Calculated properties

When SrRu2GeAs (I4mm) (+3% biaxial strain in the (001) plane) is calculated with HISS, the electronic density of states near the Fermi level (within about 0.2 eV) is 0.337 states/eV per atom, the ΔE vs. the undeformed cell is 28.65 meV per atom and the average in-plane stress (tensile positive) is 7.831 GPa.

When HgZn3Te4 (P3m1) is calculated with PET-OMAD-S (machine-learned potential), the shear modulus (VRH average) is 18.57 GPa, the modulus of elasticity (Hill average) is 49.07 GPa, the stiffness matrix element C11 is 69.80 GPa, the stiffness matrix element C12 is 36.34 GPa, the stiffness matrix element C13 is 27.09 GPa and the stiffness matrix element C33 is 91.35 GPa.

We ran PBEsol on tetragonal CoCd4 (I4/m) (+1.5% biaxial strain in the (001) plane) and found that its mean atomic volume is 18.4 Å³ per atom.

We ran PET-MAD-S 1.6+D3(BJ) (machine-learned potential) on cubic strontium yttrium oxide (Fd-3m) and found that its polycrystalline longitudinal sound velocity is 5.983 km/s, its polycrystalline shear wave velocity is 2.958 km/s and its θD^el is 387.3 K. Measurements on SrY2O4 (Pnma) find a longitudinal speed of sound of 6.175 km/s (polycrystal, 99% dense, ultrasonic pulse-echo), a transverse speed of sound of 3.479 km/s (polycrystal, 99% dense, ultrasonic pulse-echo) and a Debye temperature of 471 K (ceramic, from elastic constants, 98.8% dense, sound velocity).

When monoclinic Pb2Si3 (C2/m) (on the lattice of Sn2Si3) is calculated with optPBE-vdW, the electronic density of states near the Fermi level (within about 0.2 eV) is 0.088 states/eV per atom.

When trigonal LuLa3O6 (P3m1) (+3.6% uniaxial strain along [0001], other dimensions held) is calculated with PET-OMat-S (machine-learned potential), the ΔE vs. the undeformed cell is 7.832 meV per atom and the applied uniaxial stress (σ > 0 for tension) is 4.374 GPa.

We ran r2SCAN+D3(BJ) on monoclinic LaIn2BiTe6 (Cm) (remark: without LO-TO splitting) and found that its top zone-centre optical mode is 166 cm^-1.

When rhombohedral SnNiSb (R-3m) is calculated with HISS+SOC, the calculated band-gap energy is 0.00 eV.

We ran r²SCAN on monoclinic AgMgSe2O6 (C2/m) (+2.4% uniaxial strain along [100], other dimensions held) and found that its lowest ω_opt(Γ) (< 0 if imaginary) is 100.5 cm^-1.

We ran r²SCAN on tetragonal ZnAu3 (P4/mmm) and found that its ab-plane electron-phonon resistivity at 300 K is 6.324 uOhm cm, its phonon-induced electrical resistivity in the c direction at 300 K is 7.502 uOhm cm, its electron-phonon coupling parameter is 0.406 and its conduction-electron mean free path at 300 K is 14.22 nm.

We ran PBEsol on tetragonal WCd2MgN4 (I-42m) and found that its static relative permittivity is 12.2.

When TiPtS2Se2 (P-3m1) (at 3 GPa) is calculated with r2SCAN+D3(BJ) (remark: without LO-TO splitting), the top zone-centre optical mode is 354 cm^-1.

When NbIrCo2 (P4/mmm) (+0.8% biaxial strain in the (110) plane) is calculated with HSEsol, the calculated band-gap energy is 0.00 eV.

We ran PBEsol on ZrMo3B4 (Pmm2) and found that its lowest ω_opt(Γ) (< 0 if imaginary) is 149.5 cm^-1, its electron-phonon coupling parameter is 0.465 and its conduction-electron mean free path at 300 K is 5.967 nm.

We ran LDA on tetragonal FeCu2SiS4 (I-42m) (remark: not the ground state; doubtful: it includes the strain energy of another functional's geometry) and found that its formation energy is -0.48 eV per atom.

When monoclinic CdCu2GeSe3Te (Cm) (+1% uniaxial strain along [010]) is calculated with PBEsol, the lowest ω_opt(Γ) (< 0 if imaginary) is 43.09 cm^-1.

When LiCd2AlSe4 (I-4) (at 2 GPa) is calculated with r²SCAN, the lowest ω_opt(Γ) (< 0 if imaginary) is 48.42 cm^-1, the ε∞ (isotropic average) is 5.445, the direction-averaged n(0) is 2.333 and the ne − no is -0.036.

When trigonal Ni2AlCo3 (P3m1) is calculated with PBEsol, the electronic density of states near the Fermi level (within about 0.2 eV) is 0.988 states/eV per atom, the spin polarization near the Fermi level is -39.04 %, the shear modulus (VRH average) is 95.88 GPa, the modulus of elasticity (Hill average) is 248.6 GPa, the stiffness matrix element C11 is 326.4 GPa and the stiffness matrix element C12 is 155.9 GPa.

When rhombohedral Sr2TlKBr6 (R3) is calculated with r²SCAN, the mean atomic volume is 39.0 Å³ per atom.

We ran optB88-vdW on Au4TeSe (P4mm) and found that its calculated band-gap energy is 0.28 eV.

When Zr2Au4ZnAl (P-3m1) is calculated with PET-OMat-S (machine-learned potential), the shear modulus (VRH average) is 42.40 GPa, the modulus of elasticity (Hill average) is 114.6 GPa, the stiffness matrix element C11 is 177.2 GPa, the stiffness matrix element C12 is 109.9 GPa, the stiffness matrix element C13 is 91.32 GPa and the stiffness matrix element C33 is 219.2 GPa.

We ran MACE-MPA-0 (machine-learned potential) on trigonal Al2GaIn3N6 (P3m1) (remark: without LO-TO splitting) and found that its top zone-centre optical mode is 738 cm^-1.

We ran r²SCAN on AgCuAl2Te4 (I-4) and found that its formation energy is -0.43 eV per atom.

When tetragonal Zn2AgAu3 (P4/mmm) is calculated with HISS, the electronic density of states near the Fermi level (within about 0.4 eV) is 0.210 states/eV per atom.